DFT results

ordered Mg0.5Zn0.5O (R-3m), -1% uniaxial strain along [0001] | DFT-LDA | calculated smallest direct gap 3.002 eV [measured: Mg0.5Zn0.5O (alloy, P63mc): band gap = 4.5 eV (film)]
GeTiO3 (R-3) | r2SCAN+rVV10 | calculated smallest direct gap 1.644 eV
ordered PtSe0.25S1.75, nanosheet, +1% biaxial strain in its plane | GLLB-SC | calculated smallest direct gap 2.708 eV
cubic perovskite PbSnO3 (Pm-3m) | GW (G0W0 from PBE) | calculated smallest direct gap 3.229 eV [measured: PbSnO3 (Fd-3m): band gap = 2.8 eV (powder, UV-vis diffuse reflectance)]
ordered W0.75Mo0.25S0.5Se1.5 (Pm), -1.5% uniaxial strain along [010] | HSE06@PBE | calculated smallest direct gap 1.573 eV
ordered In0.5Al0.5N (P3m1), at 1.5 GPa | GW (G0W0 from PBE) | calculated smallest direct gap 1.757 eV [measured: In0.5Al0.5N (alloy, wurtzite, P63mc): optical gap = 2.56 eV (film, sputtered on sapphire, degenerate n-type 10^20-10^21 cm-3, Burstein-Moss shifted)]
rock-salt LiBr | HSE03 | calculated smallest direct gap 5.973 eV [measured: band gap = 7.95 eV (NaCl structure)]
monoclinic ZrO2 (P21/c) | DFT-LDA | calculated smallest direct gap 3.586 eV [measured: smallest direct gap = 5.3 eV (monoclinic, electron energy loss spectroscopy)]
YGe2SbTe5 (P3m1), +1.5% biaxial strain in the (0001) plane, other dimensions held | HSE06@PBE | calculated smallest direct gap 0.855 eV
ordered In0.5Al0.5P0.5Sb0.5 (Pmm2), +3% shear strain between [010] and [100] | HSE | calculated smallest direct gap 0.732 eV
B2NP (Cmm2), at 4 GPa | r2SCAN+D3(BJ) | calculated smallest direct gap 0.892 eV
LiAsSe2 (Cc) | HSE | calculated smallest direct gap 0.888 eV [measured: band gap = 1.11 eV (powder)]